DFT results

We ran r2SCAN meta-GGA on TaGe2 (P6222) and found that its lattice parameter a is 4.967 Å, its c lattice constant is 6.751 Å, its crystallographic density D<sub>x</sub> is 11.27 g cm⁻³, its mean nearest-neighbour (NN) spacing is 2.662 Å, its shortest bond length from Ta to its first coordination sphere is 2.675 Å and its maximum first-shell Ta–neighbour separation r<sub>max</sub> is 2.893 Å. Experimentally, it has a = 4.96, c = 6.75 Å (C40) and a density of 11.392 g/cm³ (CrSi2 type, X-ray density). We ran r2SCAN meta-GGA on LaCu<sub>5</sub> (F-43m) and found that its lattice parameter a is 7.142 Å, its crystallographic density D<sub>x</sub> is 8.326 g cm⁻³ and its mean nearest-neighbour (NN) spacing is 2.637 Å. When B3As2Sb (Imm2) (+1.2% biaxial strain in the (010) plane) is calculated with r2SCAN meta-GGA, the lattice parameter a is 3.536 Å, the b lattice parameter is 10.45 Å, the c lattice constant is 5.009 Å, the crystallographic density D<sub>x</sub> is 5.457 g cm⁻³, the mean nearest-neighbour (NN) spacing is 2.108 Å and the shortest bond length from B to its first coordination sphere is 2.079 Å. When Hg<sub>2</sub>Zn<sub>4</sub>S<sub>5</sub>Se (R3m) (biaxially strained by +1% in the (0001) plane) is calculated with HSE06 hybrid DFT, the lattice parameter a is 4.016 Å, the c lattice constant is 58.49 Å, the crystallographic density D<sub>x</sub> is 5.501 g cm⁻³, the mean nearest-neighbour (NN) spacing is 2.390 Å, the shortest bond length from Se to its first coordination sphere is 2.463 Å and the maximum first-shell Se–neighbour separation r<sub>max</sub> is 2.636 Å. We ran r2SCAN meta-GGA on TiSi<sub>2</sub>C<sub>3</sub> (P3m1) and found that its lattice parameter a is 3.147 Å, its c lattice constant is 7.868 Å, its crystallographic density D<sub>x</sub> is 3.448 g cm⁻³, its mean nearest-neighbour (NN) spacing is 1.912 Å, its shortest bond length from C to its first coordination sphere is 1.880 Å and its maximum first-shell C–neighbour separation r<sub>max</sub> is 2.082 Å. When orthorhombic LaInO3 (Pnma) (-0.75% uniaxial strain along [100]) is calculated with r2SCAN meta-GGA, the lattice parameter a is 5.905 Å, the b lattice parameter is 8.272 Å, the c lattice constant is 5.750 Å, the crystallographic density D<sub>x</sub> is 7.135 g cm⁻³, the mean nearest-neighbour (NN) spacing is 2.208 Å and the shortest bond length from O to its first coordination sphere is 2.159 Å. As measured, LaInO3 (Pnma) has a = 5.933, b = 8.22, c = 5.712 Å (powder XRD, on the paper's own axes). When ScAgSSe (Cm) (biaxially strained by -1% in the (010) plane) is calculated with r2SCAN meta-GGA, the lattice parameter a is 6.618 Å, the b lattice parameter is 3.827 Å, the c lattice constant is 6.528 Å, the crystallographic density D<sub>x</sub> is 5.326 g cm⁻³, the mean nearest-neighbour (NN) spacing is 2.629 Å and the shortest bond length from Ag to its first coordination sphere is 2.649 Å. We ran r2SCAN meta-GGA on Tl<sub>2</sub>ZrF<sub>6</sub> (P-3m1) (P = 5 GPa) and found that its lattice parameter a is 5.918 Å, its c lattice constant is 4.577 Å, its crystallographic density D<sub>x</sub> is 7.344 g cm⁻³, its mean nearest-neighbour (NN) spacing is 2.163 Å, its shortest bond length from F to its first coordination sphere is 2.006 Å and its maximum first-shell F–neighbour separation r<sub>max</sub> is 2.006 Å. When orthorhombic CaZrO3 (Pnma) is calculated with r2SCAN meta-GGA, the lattice parameter a is 5.771 Å, the b lattice parameter is 8.013 Å, the c lattice constant is 5.579 Å, the crystallographic density D<sub>x</sub> is 4.617 g cm⁻³ and the mean nearest-neighbour (NN) spacing is 2.144 Å. Experimentally, CaZrO3 (Pnma) has a = 5.759, b = 8.007, c = 5.583 Å (diffraction, on the paper's own axes) and a density of 4.621 g/cm³ (perovskite type, X-ray cell volume). We ran DFT (PBEsol) on AuIn2Sn2Sb (R-3m) and found that its lattice parameter a is 5.377 Å, its c lattice constant is 17.96 Å, its crystallographic density D<sub>x</sub> is 8.705 g cm⁻³ and its mean nearest-neighbour (NN) spacing is 2.877 Å. We ran r2SCAN meta-GGA on ordered Sc<sub>0.625</sub>Al<sub>0.375</sub>N (R-3m) and found that its lattice parameter a is 3.074 Å, its c lattice constant is 59.85 Å, its crystallographic density D<sub>x</sub> is 4.248 g cm⁻³ and its mean nearest-neighbour (NN) spacing is 2.150 Å. We ran HSE06 hybrid DFT on ScAgCr2O8 (I-4m2) and found that its lattice parameter a is 7.048 Å, its c lattice constant is 6.040 Å, its crystallographic density D<sub>x</sub> is 4.259 g cm⁻³, its mean nearest-neighbour (NN) spacing is 1.741 Å, its shortest bond length from Ag to its first coordination sphere is 2.333 Å and its maximum first-shell Ag–neighbour separation r<sub>max</sub> is 2.529 Å.